DFT results

| compound | space group | system | observed | method | remark | computed bandgap energy [eV] |
|---|---|---|---|---|---|---|
| Mg₂AsI | R3m | -1.5% biaxial strain in the (0001) plane | - | HSE06@PBE | - | 1.54 |
| WRuO₄ | Cmmm | -1% biaxial strain in the (010) plane | - | DFT-PBE | - | 0.00 |
| Ru₃Ni | Immm | - | - | vdW-DF-cx | - | 0.00 |
| zirconium orthosilicate | Cmmm | - | ZrSiO4 (I41/amd): band gap = 7.1 eV (estimate from synchrotron-excited luminescence spectra) | DFT (LDA) | - | 1.33 |
| Sn₂OF₂ | C2/m | +0.5% biaxial strain in the (001) plane | - | HSE06@PBE | doubtful: the k-points may have missed a band edge, or a crossing of bands | 3.27 |
| nickel diarsenide | C2/c | +2% uniaxial strain along [001] | unstrained NiAs2 (β, rammelsbergite, marcasite type, Pnnm): band gap = 0.05 eV (ceramic, thermal gap, approximate, from data at 400-500 K, resistivity vs temperature) | GW (G₀W₀@PBE) | doubtful: the step to a band edge, which was taken from another method's bands, may not hold here | 0.30 |
| wurtzite lithium bromide | - | - | LiBr (NaCl structure, Fm-3m): band gap = 7.6 eV | HSE06@PBE | - | 6.07 |
| 8H-silicon carbide | - | - | band gap = 2.86 eV (8H, indirect, exciton gap) | hybrid DFT (HSE06) | - | 2.68 |
| L12 MgAg3 | Pm-3m | +1.5% biaxial strain in the (001) plane, other dimensions held | - | TPSS | - | 0.00 |
| Mg₅ZnO₆ | C2/m | +1% biaxial strain in the (001) plane | - | DFT-PBE | - | 3.27 |
| IrRh₂Sn | I4/mmm | +3.6% uniaxial strain along [001] | - | MS2 | - | 0.00 |
| In₅AlN₆ | P31m | - | - | hybrid DFT (HSE06) | - | 1.29 |
| TiTaCoAl | Pmmm | +2.25% shear strain between [001] and [100] | - | PW91 | - | 0.00 |
| In3GaN4 | Pm | +2% uniaxial strain along [010] | - | HSEsol | - | 1.00 |
| GeSi₂O₆ | C2 | - | - | DFT-PBE | - | 4.56 |
| rhombohedral perovskite potassium niobium oxide | - | - | - | DFT-PBEsol | - | 2.41 |
| RbAgIn₂Br₈ | P1̄ | - | - | HSE06@PBE | - | 1.96 |
| V4CN3 | P3m1 | at 3 GPa | - | DFT-PBE | - | 0.00 |
| tetragonal bismuth oxide bromide | - | - | band gap = 2.8 eV | GW (G₀W₀@LDA) | - | 3.25 |
| rutile stannic oxide | P4₂/mnm | +2% uniaxial strain along [001] | unstrained SnO2 (P42/mnm): band gap = 3.6 eV (bulk) | HSE06@PBE | - | 2.58 |
| GaAl₃As₄ | Pm | - | Ga0.25Al0.75As (alloy, F-43m): band gap = 2.0 eV (300 K, indirect, Schottky barrier photoresponse) | DFT-PBE | - | 1.05 |
| W2TeO9 | P4/mmm | - | - | hybrid DFT (HSE06) | - | 1.47 |
| I2O5 | P21/c | -1.5% biaxial strain in the (010) plane | - | HSE06@PBE | - | 4.01 |
| Sn₂ZrTiO₆ | Pmm2 | +3% uniaxial strain along [001] | - | DFT (LDA) | - | 1.52 |